DFT results

- HfPS [C2/m]: HSE06 computed band gap 0.00 eV
- Ga2PbO4 [#40]: DD-r2SCANH with spin-orbit coupling computed band gap 5.64 eV
- TbCrB4 [Pbam]: HSE06 (remark: 4f levels left out) computed band gap 0.00 eV
- silver aluminum telluride [#122]: HSE06+D3 computed band gap 2.31 eV; vs experimental value: band gap 2.27 eV
- yttrium oxytungstate [#136]: r2SCAN computed band gap 3.09 eV
- potassium hexafluorophosphate [#225]: HSE06 computed band gap 9.52 eV
- GeAs [R3m]: HSE06 computed band gap 0.64 eV; vs experimental value: GeAs (monoclinic layered, C2/m): band gap 0.8 eV (single crystal, 77 K, scanning tunnelling spectroscopy)
- LiSiB [#186]: r2SCAN computed band gap 0.96 eV